Calculated properties

- U2ZrB2N3 [Cmmm]: r²SCAN maximum on-site magnetic moment 1.19 μB, saturation magnetic polarisation Js 0.00 T, magnitude of the spin polarisation P at the Fermi energy 0.0 %, energy of the lowest non-ferromagnetic order relative to the ferromagnetic state -30 meV per magnetic atom
- CaNi(SeO3)2 [P21/m]: r2SCAN+U maximum on-site magnetic moment 1.72 μB, saturation magnetic polarisation Js 0.00 T, energy of the lowest non-ferromagnetic order relative to the ferromagnetic state -5 meV per magnetic atom
- Fe2O3 [P-31c]: r2SCAN+U maximum on-site magnetic moment 3.99 μB, saturation magnetic polarisation Js 0.00 T, energy of the lowest non-ferromagnetic order relative to the ferromagnetic state -256 meV per magnetic atom [experiment: Fe2O3 (cubic spinel, Fd-3m): saturation magnetisation 0.503 T (approximate, acicular particles); Fe2O3 (α, corundum, R-3c): ordered moment 5 μB (for Fe)]
- CsKCrI4 [P-4n2]: r²SCAN maximum on-site magnetic moment 3.69 μB, saturation magnetic polarisation Js 0.00 T, energy of the lowest non-ferromagnetic order relative to the ferromagnetic state -1 meV per magnetic atom
- Ba3La2Cu4O10 [I4mm]: PBEsol (remark: the magnetic order is undecided) maximum on-site magnetic moment 0.13 μB, saturation magnetic polarisation Js 0.02 T, magnitude of the spin polarisation P at the Fermi energy 44 %, energy of the lowest non-ferromagnetic order relative to the ferromagnetic state 0.0 meV per magnetic atom
- EuSeO4 [I41/a]: r²SCAN (remark: the magnetic order is undecided) maximum on-site magnetic moment 6.71 μB, saturation magnetic polarisation Js 1.00 T, magnitude of the spin polarisation P at the Fermi energy 85 %, energy of the lowest non-ferromagnetic order relative to the ferromagnetic state 3 meV per magnetic atom
- TlCrF4 [C2/c]: r2SCAN+U maximum on-site magnetic moment 2.37 μB, saturation magnetic polarisation Js 0.00 T, energy of the lowest non-ferromagnetic order relative to the ferromagnetic state -5 meV per magnetic atom
- CrI2 [Pmmn]: PBE maximum on-site magnetic moment 3.56 μB, saturation magnetic polarisation Js 0.00 T, energy of the lowest non-ferromagnetic order relative to the ferromagnetic state -21 meV per magnetic atom [experiment: CrI2 (Cmc21): ordered moment 2.95 μB (for Cr, 8 K, time-of-flight neutron powder diffraction)]
- MgVSiO4 [Imma]: r²SCAN maximum on-site magnetic moment 2.07 μB, saturation magnetic polarisation Js 0.00 T, energy of the lowest non-ferromagnetic order relative to the ferromagnetic state -297 meV per magnetic atom
- Ca9Ge [P-31m]: r²SCAN maximum on-site magnetic moment 0.12 μB, saturation magnetic polarisation Js 0.06 T, magnitude of the spin polarisation P at the Fermi energy 42 %, energy of the lowest non-ferromagnetic order relative to the ferromagnetic state 35 meV per magnetic atom
- Na2Li4CoO4 [P42/nmc]: r²SCAN (remark: the magnetic order is undecided) maximum on-site magnetic moment 2.41 μB, saturation magnetic polarisation Js 0.30 T
- Ti2TaCo6Ge3 [Immm]: r²SCAN maximum on-site magnetic moment 1.28 μB, saturation magnetic polarisation Js 0.54 T, magnitude of the spin polarisation P at the Fermi energy 100 %, energy of the lowest non-ferromagnetic order relative to the ferromagnetic state 141 meV per magnetic atom
- Cs2TcF6 [P-3m1]: r²SCAN maximum on-site magnetic moment 1.73 μB, saturation magnetic polarisation Js 0.00 T, energy of the lowest non-ferromagnetic order relative to the ferromagnetic state -1 meV per magnetic atom
- TiTc2Ge [Fm-3m]: r²SCAN maximum on-site magnetic moment 0.11 μB, saturation magnetic polarisation Js 0.04 T, magnitude of the spin polarisation P at the Fermi energy 5 %
- ZnMn2O4 [Imma]: PBE maximum on-site magnetic moment 3.64 μB, saturation magnetic polarisation Js 0.31 T, magnitude of the spin polarisation P at the Fermi energy 100 %, energy of the lowest non-ferromagnetic order relative to the ferromagnetic state -85 meV per magnetic atom
- Cr2RuO6 [P42/mnm]: r2SCAN+U maximum on-site magnetic moment 2.04 μB, saturation magnetic polarisation Js 0.26 T, magnitude of the spin polarisation P at the Fermi energy 100 %, energy of the lowest non-ferromagnetic order relative to the ferromagnetic state -121 meV per magnetic atom
- TlCrCl3 [Pnma]: r2SCAN+U+rVV10 maximum on-site magnetic moment 3.46 μB, saturation magnetic polarisation Js 0.38 T, energy of the lowest non-ferromagnetic order relative to the ferromagnetic state 5 meV per magnetic atom
- La2Mn2FeGe5 [P4mm]: r²SCAN maximum on-site magnetic moment 3.88 μB, magnitude of the spin polarisation P at the Fermi energy 17 %
- NiCrO3 [R-3]: r2SCAN+rVV10 maximum on-site magnetic moment 1.66 μB, saturation magnetic polarisation Js 0.00 T
- Cs3MnF5 [P63/mcm]: r2SCAN+U maximum on-site magnetic moment 4.32 μB, saturation magnetic polarisation Js 0.00 T, energy of the lowest non-ferromagnetic order relative to the ferromagnetic state -1 meV per magnetic atom
- CuCl2 [C2/c]: r2SCAN+rVV10 maximum on-site magnetic moment 0.57 μB, saturation magnetic polarisation Js 0.00 T, energy of the lowest non-ferromagnetic order relative to the ferromagnetic state -3 meV per magnetic atom [experiment: CuCl2 (monoclinic layered, C2/m): ordered moment 0.5 μB (for Cu, 2 K, neutron powder diffraction)]
- alpha-AgF2 [Pbca]: r²SCAN maximum on-site magnetic moment 0.48 μB, saturation magnetic polarisation Js 0.00 T, energy of the lowest non-ferromagnetic order relative to the ferromagnetic state -52 meV per magnetic atom [experiment: ordered moment 0.66 μB (orthorhombic, for Ag, 4.2 K)]
- ScCr2O3Cl3 [Pmmn]: r2SCAN+rVV10 (remark: the magnetic order is undecided) maximum on-site magnetic moment 2.45 μB, saturation magnetic polarisation Js 0.47 T, energy of the lowest non-ferromagnetic order relative to the ferromagnetic state 0.0 meV per magnetic atom
- U2CoNiSn2 [P-4m2]: PBE maximum on-site magnetic moment 1.67 μB, saturation magnetic polarisation Js 0.00 T, magnitude of the spin polarisation P at the Fermi energy 0.0 %